First-principles data

With DFT (PBEsol), we obtain for a (010) slab of InAl₂As₃ in Pmn2₁, no. 31 (film thickness 12.4 Å) a surface energy of 0.57 J/m².
With r2SCAN meta-GGA, we obtain for a (100) slab of BaAg₂SiS₂Te₂ in C2, no. 5 (film thickness 14.2 Å) (remark: doubtful: the cells may differ in a second way, such as a distortion that only some of them made, so their differences needn't come from the stated change) a computed smallest direct gap of 1.546 eV.
Experiment gives CoI2O6 (P21) a band gap of 3.7 eV (powder, optical absorption edge). Calculations on CoI₂O₆ in P2₁, no. 4 with PBE0 yield a computed widest gap near the Fermi level of 4.782 eV, a computed gap between filled and empty levels of 4.782 eV and a largest spin moment on one atom of 2.712 μB.
With r2SCAN meta-GGA, we obtain for Ti₄Ag₂Al₉Fe in Cmmm, no. 65 (mid pair) (remark: doubtful) an interaction energy of the pair (negative for attraction) of 0.159 eV.
Calculations on a neutral interstitial hydrogen atom in ordered Cd₀.₄Zn₀.₆Te in Cm, no. 8 (supercell size: 30 atoms) with HSE06 hybrid DFT (remark: doubtful: two programs disagree under PBEsol) yield a largest spin moment on one atom of 0.431 μB.
In the lab, bulk TiCo (Pm-3m) shows a band gap of 0 eV (a metal, no gap). With HSE06 hybrid DFT, we obtain for a (001) slab of TiCo in Cmcm, no. 63 (film thickness 6.0 Å) a computed band gap of 0.00 eV.
With r2SCAN meta-GGA, we obtain for a (110) slab of LiNbIrAl in F4̄3m, no. 216 (film thickness 4.3 Å) a computed band gap of 0.00 eV.
Calculations on a neutral vacancy on the tantalum sublattice in TaPtTe₅ in P2₁/m, no. 11 (supercell size: 28 atoms) with rVV10 yield a density of states within about 0.4 eV of the Fermi level of 0.425 states/eV per atom.